Simulation summary

1. Mo3CP2 (space group R32): MACE-MPA-0 (machine-learned potential) ΔHf -0.28 eV/atom
2. TiPS3 (space group R-3), two-dimensional (2D) nanosheet, 1 layer: r²SCAN (remark: doubtful: it includes the strain energy of another functional's geometry) energy of cleavage -0.01 J m⁻²
3. LaIrP(1 1 0) slab (space group I41md), 5.8 Å film: optB88-vdW vacuum work function 3.46 eV
4. In3PAs2 (space group C2): SevenNet-l3i5+D3(BJ) (machine-learned potential) ΔHf -0.18 eV/atom
5. Cu3Au-type ScPt3(1 1 1) slab, 9.2 Å film: CHGNet 0.3.0 (machine-learned potential) specific surface energy 0.95 J m⁻²
6. Mo2TeS3 (space group Cm): PBE+D3(BJ) ΔHf -0.82 eV/atom
7. Nb2WMo2(0 0 1) slab (space group C2/m), 8.2 Å film: GGA-PBEsol avg. NN distance rNN 2.615 angstrom, slab thickness d between the centres of the outermost atoms 7.025 angstrom, min. internuclear distance 2.442 angstrom
8. Cd3ZnS2Te2 (space group Cmm2), gold atom occupying a zinc lattice site (Au_{Zn}), 1 in 4: GGA-PBEsol substitution energy 1.79 eV
9. Ti2PtZn (space group P4mm): GGA-PBE DOS within ~0.2 eV of EF 0.620 states/eV per atom, average band velocity magnitude at EF 3.196 10⁵ m/s
10. germanium carbide (GeC) (space group Imm2), neutral hydrogen interstitial (H_{i}), 30-atom cell, Ge-rich: r²SCAN formation enthalpy -0.13 eV
11. Si2GeSn(11-20) slab (space group P3m1), 4.1 Å film, hydrogen-capped: GGA-PBE slab thickness between the outermost non-H nuclei 2.197 angstrom, d_min (non-H atoms only) 2.355 angstrom
12. In2SbBi, silicon atom occupying a bismuth lattice site (Si_{Bi}) (site 2 of 3) in a sheet, 1 in 6: r²SCAN (remark: doubtful) DOS within ~0.4 eV of EF 0.318 states/eV per atom
13. SrBiO2Cl (space group Cmcm), selenium atom occupying a chlorine lattice site (Se_{Cl}), 16.7% Se: GGA-PBEsol calculated widest band gap in the vicinity of the Fermi level 2.877 eV, calculated electronic gap between occupied and empty levels 0.111 eV; vs measured: undoped SrBiO2Cl (Cmcm): band gap = 3.5 eV (powder)
14. PtNiSi2, (010) slab, about 11 Å thick (on the ordered crystal's own axes): DFT-LDA vacuum work function 5.08 eV
15. Mg4CdS5 (space group Cm), neutral vacancy on the sulfur sublattice (V_{S}) (site 3 of 5), 30-atom cell: GGA-PBE calculated widest band gap in the vicinity of the Fermi level 1.438 eV, calculated electronic gap between occupied and empty levels 1.438 eV
16. Zn4S3Se (space group Pm), chlorine atom occupying a sulfur lattice site (Cl_{S}) (site 3 of 3), 16.7% Cl: DFT-LDA calculated widest band gap in the vicinity of the Fermi level 1.833 eV, calculated electronic gap between occupied and empty levels 0.000 eV
17. face-centered cubic iridium, neutral single vacancy (V_{Ir}), 27-atom cell: LAK (remark: doubtful: the average over energy may be far from the value at the Fermi level itself, and can even change the other way) DOS within ~0.4 eV of EF 0.920 states/eV per atom
18. RuFe2Ni (space group P4/mmm): GGA-PBEsol (remark: doubtful: it includes the strain energy of another functional's geometry) ΔHf 0.17 eV/atom
19. WMo2 (space group Fmmm), (100) surface, 7.8 Å film: WC calculated band gap 0.00 eV
20. WCoSi4 (space group P4/mmm), neutral Co interstitial, 24-atom cell: WC DOS within ~0.4 eV of EF 0.364 states/eV per atom, net spin magnetization integrated over the cell 0.001 μ_B, maximum local spin moment 0.000 μ_B
21. NiPtGeSi(1 0 0) slab (space group Pmn21), 3.6 Å film: r²SCAN vacuum work function 5.00 eV
22. RbO(0 1 0) slab (space group Immm), 11.9 Å film: HSE06@PBE calculated band gap 2.68 eV
23. NbFeCoSi (space group F-43m): MACE-MPA-0 (machine-learned potential) ΔHf -0.37 eV/atom
24. Nb2CS2, sheet: DFT-LDA DOS within ~0.4 eV of EF 0.266 states/eV per atom
25. YAgMg (space group P31m), neutral antisite magnesium on the silver sublattice (Mg_{Ag}), 27-atom cell, from the pure elements: MACE-MPA-0 (machine-learned potential) formation enthalpy 0.22 eV
26. titanium(III) oxide chloride (TiOCl) (space group Pmmn), two-dimensional (2D) nanosheet, 2 layers: rVV10 DOS within ~0.2 eV of EF 0.554 states/eV per atom
27. BaFe2S3(1 1 0) slab (space group Cmcm), 13.5 Å film: GGA-PBE (remark: doubtful) calculated band gap 0.00 eV; vs measured: bulk BaFe2S3 (Cmcm): band gap = 0.16 eV (Arrhenius fit of resistivity)
28. Li2TaNbO6 (space group R3), neutral vacancy on the niobium sublattice (V_{Nb}), 40-atom cell, from the pure elements: GGA-PBEsol formation enthalpy 17.84 eV
29. NaLaSn2O6 (space group I-42m): SevenNet-0 (machine-learned potential) mean atomic volume 13.3 A^3/atom
30. InGaS3(11-20) slab (space group R3c), 9.5 Å film: optB88-vdW (remark: doubtful: it includes the strain energy of another functional's geometry) specific surface energy 0.50 J m⁻²
31. hcp Ru (space group P63/mmc): GGA-PBEsol DOS within ~0.2 eV of EF 0.762 states/eV per atom, average band velocity magnitude at EF 7.006 10⁵ m/s
32. WC-type niobium mononitride(11-20) slab, 10.2 Å film: DFT-LDA DOS within ~0.2 eV of EF 0.468 states/eV per atom